- AgNi (P4/mmm), -2.4% uniaxial strain along [001]: CHGNet 0.3.0 (machine-learned potential) mean atomic volume 14.4 A^3/atom
- In3Sc4N7 (R-3m), R-3m configuration, 43% heteroatomic pairs: PET-OMAD-S (machine-learned potential) mean atomic volume 11.7 A^3/atom
- BiAuF4 (Cmmm): optB88-vdW mean atomic volume 19.2 A^3/atom
- Au4InBi (R3), -4.5% biaxial strain in the (0001) plane: PBEsol mean atomic volume 19.6 A^3/atom
- ferroelectric TaLiO3: PET-MAD-S 1.6 (machine-learned potential) mean atomic volume 10.5 A^3/atom [measured: volume = 10.56 Å³/atom (diffraction)]
- Te (Pm-3m): MACE-MPA-0 (machine-learned potential) mean atomic volume 32.6 A^3/atom [measured: Te (P3121): volume = 33.99 Å³/atom (diffraction)]
- MgHgS2 (P-4m2), -1.2% biaxial strain in the (001) plane: PBE mean atomic volume 24.7 A^3/atom
- ZnHg6SeTe6 (R3m), +2% (0001) biaxial strain: PBE mean atomic volume 35.9 A^3/atom